[DFT-PBEsol] BaNi3Ga2 (space group P-1) (remark: without LO-TO splitting): highest Γ-point phonon frequency = 283 cm-1
[DFT-PBEsol] GdTaO4 (gadolinium orthotantalate) (space group P2/c): average nearest-neighbor distance around Ta (CN = 6) = 2.019 Å
[DFT-PBEsol] trirutile magnesium ditantalate: lattice parameter along the a axis = 4.728 Å, cell length c = 9.181 Å [lab value: a = 4.714, c = 9.204 Å (300 K, powder X-ray diffraction)]
[optB88-vdW] ordered Hf0.2Ti0.8Te2 (space group P-3m1), sulfur incorporated on the tellurium sublattice (site 5 of 5), 1-in-30 replacement (remark: doubtful: it includes the strain energy of another functional's geometry): energy of substitution = -1.10 eV
[r2SCAN+SOC] Ru6CoAg (space group P4/mmm), cadmium incorporated on the silver sublattice, 1-in-4 replacement: density of states within about 0.4 eV of the Fermi energy = 1.248 states/eV per atom
[r2SCAN+rVV10+SOC] TaZn8 (space group I4/mmm), (1 0 0) surface, 8.2 Å thick: WF = 4.29 eV
[DFT-PBEsol] Rb3K2AuBi2 (space group R-3m), neutral vacancy on the gold sublattice, 32-site supercell, all Δμ = 0 relative to the elemental phases: defect formation energy = 1.31 eV
[PBEsol+D3] BeCdSe2 (space group Pmc21), (010) surface, 20.9 Å film: valence band maximum below the vacuum level = 5.45 eV
[DFT (LDA)] V2MoSe6 (space group C2/m), sheet, 2 layers: WF = 5.45 eV
[DFT (r2SCAN)] PbSnO3 (space group C2/m): onset of the high-absorption region (α ≥ 10/μm) = 3.255 eV, reflectance at 589 nm = 16.30 %, RI at 589 nm = 2.354, extinction coefficient at 589 nm = 0.000, RI at 193 nm = 2.219, extinction coefficient at 193 nm = 1.069
[hybrid DFT (HSE06)] Mg2CdZnO4 (space group I-42m), (100) surface, 11.8 Å film: valence band maximum below the vacuum level = 6.90 eV
[r2SCAN+D3(BJ)-ATM] BaSO4 (barium sulphate) (space group Pnma), (1 0 0) surface, 4.4 Å thick: calculated Eg (direct) = 5.870 eV